Q: What does r2SCAN+rVV10 give for half-Heusler YbNiSb (remark: the magnetic order is undecided)?
A: The magnetic moment is 0.00 μ_B/atom.

Q: What does r2SCAN give for Sc2ZrO5 in Pnma?
A: The bulk modulus B0 is 122 GPa.

Q: What does r2SCAN give for the (10-12) surface plane of Pt3Be2 in P-3m1, No. 164?
A: The electron work function is 5.10 eV.

Task: estimate the r2SCAN+rVV10 result for changchengite (BiIrS).
Answer: magnetic moment 0.00 μ_B/atom

Q: What does r2SCAN give for Sc15Mo8ReO48 in Fmm2?
A: The bulk modulus B0 is 199 GPa.

Q: What does r2SCAN+rVV10 give for PrPt5 in P6/mmm, No. 191?
A: The E_form is -0.75 eV per atom.

Task: estimate the r2SCAN result for SrIn2P2 in P63/mmc.
Answer: atomic volume 26.4 Å³/atom
When it is measured, the volume is 25.86 Å³/atom (90 K, diffraction).

Task: estimate the r2SCAN+rVV10 result for the (01-15) surface of CdAlSbTe in R3m (remark: may be polar).
Answer: surface energy 0.68 J/m²

Q: What does HSE06, as a correction to r2SCAN+rVV10 give for the (01-12) surface plane of delafossite-type copper tantalum nitride (remark: the crystal distorts in a learned potential)?
A: The ionization energy (HSE06) is 5.59 eV and the EA (HSE06) is 4.07 eV.

Q: What does HSEsol give for ordered Hg0.4Cd0.4Zn0.2Se in I-4m2, No. 119?
A: The E_form is -0.58 eV per atom.

Task: estimate the r2SCAN, with a core hole result for rhombohedral Sb2Te3 in R-3m (element: Sb).
Answer: mean Sb 3d5/2 core-level binding energy from core-hole calculations 528.78 eV and range of Sb 3d5/2 core-level binding energies across sites 0.00 eV

Task: estimate the PBEsol result for ordered ThSb0.5P0.5 in R-3m, No. 166.
Answer: E_form -1.24 eV per atom